First-principles data

According to GW (G₀W₀@PBE), ZnTe (F-43m) (-1.5% biaxial strain in the (110) plane) has a theoretical band gap of 2.28 eV. As measured, unstrained ZnTe (F-43m) has a band gap of 2.3 eV (300 K).
According to LDA, BeZnSeTe (P3m1) (+1.5% biaxial strain in the (0001) plane, other dimensions held) has a theoretical band gap of 1.24 eV.
According to SCAN, BAl2P2As (#119) has a theoretical band gap of 1.02 eV.
According to GFN1-xTB (tight binding), SiC (#156) (under uniaxial strain of +1% in the [1-100] direction) has a theoretical band gap of 1.17 eV. In experiments on unstrained SiC (α, P63mc), the band gap is 3.03 eV (0 K, indirect).
At the SCAN level, SrGaSiH (#156) shows a theoretical band gap of 0.58 eV.
According to HSE06, zincblende ZnSe (#216) (under uniaxial strain of -1.6% in the [001] direction) has a theoretical band gap of 2.48 eV. When unstrained ZnSe (zincblende, F-43m) is measured, the band gap is 2.67 eV.
At the LDA level, the Zr-Cu-Zn compound ZrCu2Zn (#225) shows a theoretical band gap of 0.00 eV.
According to AM05, KLiSe (potassium lithium selenide) (#129) ((110) biaxial strain, ε = +0.75%) has a theoretical band gap of 2.57 eV.
At the HSE06@PBE level, ordered Mg0.5Zn0.5Se (#156) shows a theoretical band gap of 2.65 eV.
According to LDA, B2 TiRu (Pm-3m) (+1% biaxial strain in the (110) plane) has a theoretical band gap of 0.00 eV. In experiments on unstrained TiRu (B2, Pm-3m), the band gap is 0 eV (a metal, no gap).
At the HSE06@PBE level, InBN2 (#115) ((001) biaxial strain, ε = -1%) shows a theoretical band gap of 1.94 eV.
According to PBEsol0, zincblende GaP (under biaxial strain of +1.5% in the (001) plane, other dimensions fixed) has a theoretical band gap of 2.77 eV. Experimentally, unstrained GaP (zincblende, F-43m) has a band gap of 2.3 eV (300 K).
At the GW (G₀W₀@PBE) level, B3 ZnO (under biaxial strain of +2.25% in the (001) plane, other dimensions fixed) shows a theoretical band gap of 1.63 eV. Experimentally, unstrained ZnO (zinc blende, F-43m) has a band gap of 3.27 eV.
At the GLLB-SC level, CaMg2N2 (calcium magnesium nitride) (#164) ((0001) biaxial strain, ε = -2.4%) shows a theoretical band gap of 4.42 eV. In the lab, unstrained CaMg2N2 (P-3m1) shows a band gap of 3.25 eV (powder, optical reflectance).
According to HSE06, zincblende AlAs (#216) (+2.25% strain along [111], no Poisson relaxation) has a theoretical band gap of 2.09 eV. Experimentally, unstrained AlAs (F-43m) has a band gap of 2.16 eV (298 K).
At the HSE06@PBE level, GaBP2 (#115) shows a theoretical band gap of 1.07 eV.
According to PW91, antifluorite Na2S (#225) ((110) biaxial strain, ε = -1.5%) has a theoretical band gap of 2.51 eV.
According to HSE06, ordered RbO3I0.5Br0.5 (#160) has a theoretical band gap of 4.29 eV.
According to GW (G₀W₀@PBE), sphalerite-type CdTe has a theoretical band gap of 1.48 eV. When CdTe (F-43m) is measured, the band gap is 1.56 eV (zincblende, 300 K).
According to HSE06@PBE, GaAl3N4 (I-42m) has a theoretical band gap of 4.66 eV. In the lab, GaAl3N4 (alloy, P63mc) shows a band gap of 5.2 eV (film, doped, 295 K, photoluminescence).
According to PBEsol, Laves phase KBi2 has a theoretical band gap of 0.00 eV. Experiment gives KBi2 (Fd-3m) a band gap of 0 eV (a metal, no gap).
According to r²SCAN, RuIrGeTi (#99) has a theoretical band gap of 0.00 eV.
At the HSE03 level, InScN2 (P3m1) shows a theoretical band gap of 2.29 eV.
According to HSE06@PBE, rock-salt AgCl (Fm-3m) has a theoretical band gap of 2.34 eV. In experiments on it, the band gap is 3.2 eV (indirect).
According to PBEsol, ordered Ti0.5Hf0.5C (#141) has a theoretical band gap of 0.00 eV.
According to GW (G₀W₀@LDA), rocksalt CaSe (#225) has a theoretical band gap of 3.29 eV. Experimentally, CaSe (Fm-3m) has a band gap of 3.85 eV (NaCl structure, 2 K, indirect, X-Gamma).
According to GW (G₀W₀@PBE), GaAl2N3 (gallium aluminum nitride) (#156) ((0001) biaxial strain, ε = -2%) has a theoretical band gap of 4.09 eV. Experimentally, GaAl2N3 (alloy, P63mc) has a band gap of 4.87 eV (film, optical transmittance and reflectance).
At the HSE06@PBE level, CsHgF3 (cesium mercury fluoride) (#221) (cell parameters taken from CsCdF3) shows a theoretical band gap of 2.51 eV.
According to WC, the Au-Cu-In compound Au2CuIn (#156) (cell parameters taken from Au2AgIn) has a theoretical band gap of 0.00 eV.
At the RPBE level, C (#227) (under uniaxial strain of +1.6% in the [001] direction) shows a theoretical band gap of 3.84 eV. Experimentally, unstrained C (diamond, Fd-3m) has a band gap of 5.33 eV (indirect).
According to PBEsol, L12 ZrAl3 has a theoretical band gap of 0.00 eV. In the lab, ZrAl3 (tetragonal, I4/mmm) shows a band gap of 0 eV (a metal, no gap).
According to PBEsol, Y2C (yttrium carbide) (#166) (under uniaxial strain of -1.5% in the [0001] direction) has a theoretical band gap of 0.00 eV. When unstrained Y2C (R-3m) is measured, the band gap is 0 eV (metallic, no gap).